Computed values

When TlCr2V3S8 (Cm) is calculated with r²SCAN, the shear modulus is 38.9 GPa, the Young's modulus is 96.9 GPa, the Poisson ratio is 0.24, the density is 4.61 g/cm³, the hydrostatic bulk modulus is 61.9 GPa and the universal anisotropy index is 0.38.
When LaCo4Zn8 (I4/mmm) is calculated with r²SCAN, the shear modulus is 36.9 GPa, the Young's modulus is 99.0 GPa, the Poisson ratio is 0.34, the density is 7.90 g/cm³, the hydrostatic bulk modulus is 105 GPa and the universal anisotropy index is 2.4.
When LiLa2ReO6 (P21/c) is calculated with r²SCAN, the shear modulus is 51.1 GPa, the Young's modulus is 132 GPa, the Poisson ratio is 0.29, the density is 7.53 g/cm³, the hydrostatic bulk modulus is 102 GPa and the universal anisotropy index is 0.70.
We ran r²SCAN on terbium sesquioxide (Tb2O3) (P-3m1) and found that its shear modulus is 53.8 GPa, its Young's modulus is 145 GPa, its Poisson ratio is 0.34, its density is 8.85 g/cm³, its hydrostatic bulk modulus is 149 GPa and its universal anisotropy index is 4.5. Experiment gives Tb2O3 (C-type cubic bixbyite, Ia-3) a bulk modulus of 148 GPa (powder, 300 K, high-pressure XRD). Experiment gives Tb2O3 (cubic, Ia-3) a density of 7.81 g/cm³.